Calculated properties

[TPSSh] Rb2CdGeSe4 (I-4): computed smallest valence-to-conduction band gap at the same k-point = 2.398 eV, median of the optical transition energies = 6.004 eV
[HSEsol] TeI4 (I41/amd) (remark: doubtful: the step to a band edge, which was taken from another method's bands, may not hold here): computed smallest valence-to-conduction band gap at the same k-point = 2.512 eV
[HSE06 hybrid DFT] Ca4Ti3O10 (I4/mmm, #139), at the lattice parameters of Ca4Zr3O10: computed smallest valence-to-conduction band gap at the same k-point = 3.512 eV
[HSE06 hybrid DFT] Li2AlGaSe4 (I-4): computed smallest valence-to-conduction band gap at the same k-point = 3.625 eV, median of the optical transition energies = 7.063 eV
[DFT-LDA] SeS (P1, #1), 1.5 GPa: computed smallest valence-to-conduction band gap at the same k-point = 1.648 eV
[HSE06 hybrid DFT] BaHgAsF (P4/nmm, #129), 4.5 GPa: computed smallest valence-to-conduction band gap at the same k-point = 0.257 eV
[optB86b-vdW] C13H10N4O5 (C2, #5), 1 GPa: computed smallest valence-to-conduction band gap at the same k-point = 1.805 eV
[HSE06 hybrid DFT] FrCs2Ag3Sb2 (R-3m, #166): computed smallest valence-to-conduction band gap at the same k-point = 1.906 eV
[HSE06 hybrid DFT] SrLuCuS2Se (Cmcm): computed smallest valence-to-conduction band gap at the same k-point = 2.296 eV
[r2SCAN meta-GGA] Ba2HgSbBi (Cmc21, #36) (remark: doubtful: the gap is so narrow that the bands may be crossed or inverted): computed smallest valence-to-conduction band gap at the same k-point = 0.077 eV
[HSE06 hybrid DFT] zircon-type LuVO4 (I41/amd), +1% uniaxial strain along [110], other dimensions held: computed smallest valence-to-conduction band gap at the same k-point = 4.441 eV; vs lab value: unstrained LuVO4 (I41/amd): band gap 3.76 eV (optical absorption)
[HSE06 hybrid DFT] SrCu2GeS4 (P3221): computed smallest valence-to-conduction band gap at the same k-point = 2.611 eV
[HSE06 hybrid DFT] Cu2SnTe3 (Cmc21, #36) (remark: doubtful): computed smallest valence-to-conduction band gap at the same k-point = 0.481 eV
[HSE06 hybrid DFT] Sr3MgZr4O12 (P-42m): computed smallest valence-to-conduction band gap at the same k-point = 5.378 eV
[DD-RSH-CAM] C4H10Cl2N6O4Zn (P21/c, #14), 2 GPa: computed smallest valence-to-conduction band gap at the same k-point = 8.588 eV
[GW (G0W0@r²SCAN)] Zn3HgS2Se2 (R3m, #160): computed smallest valence-to-conduction band gap at the same k-point = 1.724 eV
[HSE06+D3] alpha-CF4 (C2/c, #15), 8 GPa: computed smallest valence-to-conduction band gap at the same k-point = 13.06 eV
[HSE06 hybrid DFT] MgBeCd4Se6 (P3m1, #156): computed smallest valence-to-conduction band gap at the same k-point = 1.836 eV
[PBE0-1/3] Ga2Al4P3Sb3 (Pmm2): computed smallest valence-to-conduction band gap at the same k-point = 2.260 eV
[HSE06 hybrid DFT] Li2AlBSe4 (I-4, #82): computed smallest valence-to-conduction band gap at the same k-point = 3.499 eV, hole eff. mass (directional harmonic avg.) = 0.454 m0
[HSEsol] Pb3Zn3Se5Te (P3m1): computed smallest valence-to-conduction band gap at the same k-point = 1.332 eV
[r²SCANh] Ga5AlN4P2 (R3, #146): computed smallest valence-to-conduction band gap at the same k-point = 1.457 eV
[r²SCAN0] C5H13N3O3 (P-1), +2% biaxial strain in the (001) plane, other dimensions held: computed smallest valence-to-conduction band gap at the same k-point = 6.806 eV
[DD-RSH-CAM] ordered AlP0.75As0.25 (R3m, #160): computed smallest valence-to-conduction band gap at the same k-point = 3.301 eV
[LMBJ] ZnGa2SnO6 (R3, #146), ε = +3% along [11-20], all other strain components zero: computed smallest valence-to-conduction band gap at the same k-point = 3.727 eV
[r²SCANh] NaGaGeSe4 (I-4, #82), at the lattice parameters of AgGaGeSe4: computed smallest valence-to-conduction band gap at the same k-point = 3.015 eV
[evGW0@r²SCAN] Ga2AlN3 (P3m1): computed smallest valence-to-conduction band gap at the same k-point = 4.201 eV; vs lab value: Ga2AlN3 (alloy, P63mc): band gap 4.09 eV (film, photoluminescence peak)
[DD-RSH-CAM] Tl2MgBr2Cl2 (I4/mmm): computed smallest valence-to-conduction band gap at the same k-point = 5.501 eV
[B3LYP] chalcopyrite CdGeAs2 (I-42d, #122), -3.6% equibiaxial strain in (100), other strain components zero: computed smallest valence-to-conduction band gap at the same k-point = 1.046 eV; vs lab value: unstrained CdGeAs2 (chalcopyrite, I-42d): band gap 0.53 eV (298 K)
[MS1] Pb2Cd2S3Te (R3m): computed smallest valence-to-conduction band gap at the same k-point = 1.336 eV
[evGW@r²SCAN] SiC2N4 (Pn-3m, #224), ε_biax = +3.6% in the (111) plane (remark: doubtful: the step to a band edge, which was taken from another method's bands, may not hold here): computed smallest valence-to-conduction band gap at the same k-point = 7.290 eV
[HSE06@PBE] wolframite InTaO4, sheared by +0.75% between the [100] and [010] axes: computed smallest valence-to-conduction band gap at the same k-point = 5.634 eV